| Formula | Space group | experiment | Functional | Volume [Å³/atom] |
|---|---|---|---|---|
| Br | I4/mmm | Br (Cmce): volume 31.89 Å³/atom (5 K, diffraction) | rVV10 | 29 |
| CAl4F6O | R3m | - | HSE06+D3(BJ) | 18 |